Computed values

BaSrGa4 (Pmmm) | GGA-PBE (remark: without LO-TO splitting) | highest optical phonon frequency at Γ: 207 cm-1
Cr3WMo2N6 (Cm, monoclinic) | SevenNet-l3i5 (machine-learned potential) | mean atomic volume: 9.3 Å3/atom
CsO3Cl (R3m, rhombohedral), -1.5% isotropic strain within the (11-20) plane | PBE+D3(BJ) | calculated band-gap energy: 4.95 eV
CdZn2O3 (Cm, monoclinic), ε_[010] = +1%, uniaxial | GGA-PBEsol | mean atomic volume: 13.2 Å3/atom
MoCrS4 (P-6m2, hexagonal), +1.2% isotropic strain within the (0001) plane | GW (G0W0@PBE) | calculated minimum direct band gap: 1.361 eV
Al8Te4Se3S (P3m1) | PBE+D3(BJ) | calculated minimum direct band gap: 1.136 eV
Cd4S3Se (P3m1, trigonal), external pressure of 4 GPa | GGA-PBE (remark: without LO-TO splitting) | highest optical phonon frequency at Γ: 303 cm-1
FePdB2 (I-4m2), on the lattice of FeNiB2 | GGA-PBEsol | net magnetic moment μ: 0.17 μB/atom
TiPtS2Se2 (P3m1) | DFT-LDA | average DOS within approximately ±0.2 eV of the Fermi level: 0.374 states/eV per atom
FePI (Pmn2_1, orthorhombic), ε_[010] = +1%, uniaxial | PBEsol+U | strain energy: 0.636 meV per atom | longitudinal stress in uniaxial tension (+) or compression (−): 1.205 GPa
In3AlP3Bi (Amm2) | PET-OMat-S (machine-learned potential) (remark: doubtful: it relaxed to a cell whose proportions differ from the given one's by over 8%; without LO-TO splitting) | highest optical phonon frequency at Γ: 351 cm-1
Ga8N5P3 (P3m1, trigonal) | GGA-PBE | lattice constant a: 3.465 angstrom | unit-cell parameter c: 22.89 angstrom | density ρ: 5.029 g/cm^3 | mean distance to the closest neighbouring atom: 2.069 angstrom | minimum first-shell coordination distance d_min of P: 2.250 angstrom | d_max from P to its first coordination shell: 2.403 angstrom
4H-SiC, +1.5% isotropic strain within the (0001) plane | PET-OMat-S (machine-learned potential) | mean atomic volume: 10.8 Å3/atom; vs experiment: unstrained SiC (R3m): volume 10.33 Å³/atom (diffraction)
cubic perovskite CsCdF3, ε_[001] = +3.6%, uniaxial | PBEsol+D3(BJ) (remark: doubtful) | harmonic mean of the directional hole effective masses: 0.992 m_e
TaNbO5 (Pmm2, orthorhombic) | GGA-PBE | mean atomic volume: 14.2 Å3/atom
MgZnO2 (P3m1, trigonal) | MS2 | calculated band-gap energy: 1.75 eV; vs experiment: Mg0.5Zn0.5O (alloy): band gap 4.5 eV (film)
RuO4 (C2/c, monoclinic) | PET-OMat-S+D3(BJ) (machine-learned potential) | mean atomic volume: 15.7 Å3/atom
defect chalcopyrite ZnGa2Se4, +1% isotropic strain within the (001) plane | GGA-PBEsol | out-of-plane strain normal to (001): -0.984 %
In2Ga2PSb3 (Amm2, orthorhombic), +2.4% isotropic strain within the (001) plane | PET-OMat-S (machine-learned potential) | mean atomic volume: 31.4 Å3/atom
TaW7 (P2/m, monoclinic), ε_[001] = -0.75%, uniaxial | EAM (force field) | strain energy: 1.057 meV per atom | longitudinal stress in uniaxial tension (+) or compression (−): -2.820 GPa
Ga2In3N4As (Imm2, orthorhombic) | GGA-PBEsol | mean atomic volume: 15.7 Å3/atom
SrCaRu2O6 (Imm2, orthorhombic), ε_[100] = +0.75%, uniaxial | SevenNet-l3i5 (machine-learned potential) | strain energy: 0.323 meV per atom | longitudinal stress in uniaxial tension (+) or compression (−): 1.115 GPa
Cu3PAs (P-6m2, hexagonal) | PBE+D3 | enthalpy of formation: 0.22 eV per atom
SnGeF2I2 (R-3m) | DFT-LDA | mean atomic volume: 23.5 Å3/atom